First-principles data

Task: estimate the DFT-HSE06 result for the (10-10) surface of CaCu2Al (P63/mmc) (3.6 Å film).
Answer: work function 3.10 eV

Task: estimate the DFT-r2SCAN result for InAu3 (Fm-3m).
Answer: volume 18.5 Å³/atom
Measurements on InAu3 (Pmmn) find a volume of 17.98 Å³/atom (diffraction).

Q: What does WC give for RuPt2Ni2Al5 (P4mm)?
A: The density of states within about 0.4 eV of the Fermi level is 0.390 states/eV per atom.

Task: estimate the DFT (LDA) result for Ag4Cu5 (P3m1).
Answer: density of states within about 0.4 eV of the Fermi level 0.277 states/eV per atom

Task: estimate the PET-OMat-S (machine-learned potential) result for Cu5AgSn2Sb2 (Pm).
Answer: volume 18.2 Å³/atom

Task: estimate the DFT-HSE06 result for a (10-10)-oriented surface of Ru3CuAl2 (P-3m1) (slab thickness = 7.3 Å).
Answer: work function 4.84 eV

Q: What does r2SCAN+rVV10 give for ZrTiGe (P-62m)?
A: The density of states within about 0.4 eV of the Fermi level is 0.678 states/eV per atom.

Task: estimate the RS-DDH result for Rb2Pt3S4 (Fmmm).
Answer: calculated widest gap near the Fermi level 2.705 eV and calculated gap between filled and empty levels 2.705 eV

Q: What does DFT-PBEsol give for a neutral P vacancy (site 3 of 5) in AlB5P5As (Pm) (24-atom supercell, elemental reference states) (remark: doubtful: the cell, or its vacuum, may be too small for this result)?
A: The formation energy is 3.86 eV.

Q: What does r2SCAN+D3(BJ)-ATM give for CaSnO3 (Cmcm)?
A: The mean electron effective mass is 0.35 m_e.

Task: estimate the DFT-PBEsol result for a neutral Al vacancy (next to 6 Al, 2 Mo, 2 Ni and 2 Ti) in TiMoNi2Al4 (Pmm2) (32-atom simulation cell).
Answer: density of states within about 0.4 eV of the Fermi level 0.689 states/eV per atom

Task: estimate the DFT-r2SCAN result for the (100) surface of SrAg4 (I4/mmm) (8.6 Å film) (remark: doubtful).
Answer: density of states within about 0.2 eV of the Fermi level 0.400 states/eV per atom